DFT results

Formula; Symmetry; System; Theory; Average volume per atom [A^3/atom]; observed
CoAgCu2Al6; P3m1, trigonal; +1.6% uniaxial strain along [0001]; SevenNet-l3i5 (machine-learned potential); 15.5; -
Ga4Al2P3Sb3; P-4m2, tetragonal; P-4m2 order with 44% unlike pairs; MACE-MPA-0+D3(BJ) (machine-learned potential); 24.0; -
WTiGe2; Pmm2; -1.5% uniaxial strain along [001]; r2SCAN; 15.6; -
MgCdZn2S4; P3m1; -; PBEsol; 21.4; -
Ba4PdO6; R-3c, rhombohedral; +2.4% biaxial strain in the (10-10) plane; r2SCAN; 17.9; -
LaYSc2In2N6; C2; at 2 GPa; SevenNet-0 (machine-learned potential); 13.5; -
In; Im-3m; -; PBEsol; 25.8; In (I4/mmm): volume = 25.49 Å³/atom (diffraction)
Sr2ZrRuO6; C2/m, monoclinic; -; MACE-MPA-0 (machine-learned potential); 13.5; -
cubic perovskite BaNbO3; Pm-3m, cubic; -; r2SCAN; 13.8; volume = 13.18 Å³/atom (diffraction)
In5AlN3As3; Cm, monoclinic; -; PBE; 20.7; -
WN; P63mc, hexagonal; -; PBE; 11.8; WN (P-6m2): volume = 10.23 Å³/atom (diffraction)
CaMnSO2; P4/mmm, tetragonal; -; LDA; 12.7; -
Ta3PtSi4; Pm; +1% biaxial strain in the (001) plane; PBEsol; 15.2; -
HfW3C2; P63/mmc; +2% biaxial strain in the (0001) plane; WC; 13.5; -
Al4GaN5; R3m, rhombohedral; -; PBEsol; 10.7; -
Mn2FePtNi12; Pmmm, orthorhombic; +1% biaxial strain in the (010) plane; PBEsol; 11.1; -
MgCd2Te3; P3m1, trigonal; +1.2% uniaxial strain along [11-20]; PBEsol; 34.1; -
SnSi2C3; I-4m2; -2.4% biaxial strain in the (001) plane; LDA; 11.3; -
TiSi2O6; C222; -; PBEsol; 15.7; -
PdNiGe2; P21/c, monoclinic; -; PBE; 15.3; -
In2Ga2AlP5; C2, monoclinic; C2 order; PET-OMat-S+D3(BJ) (machine-learned potential); 22.2; -
AlW2Mo3; Pm, monoclinic; +1% biaxial strain in the (100) plane; PBEsol; 15.5; -
AlCu; P-1; -; EAM (force field); 13.4; AlCu (C2/m): volume = 14.03 Å³/atom (diffraction)
Hf3TiO8; Amm2, orthorhombic; -; r2SCAN; 10.8; -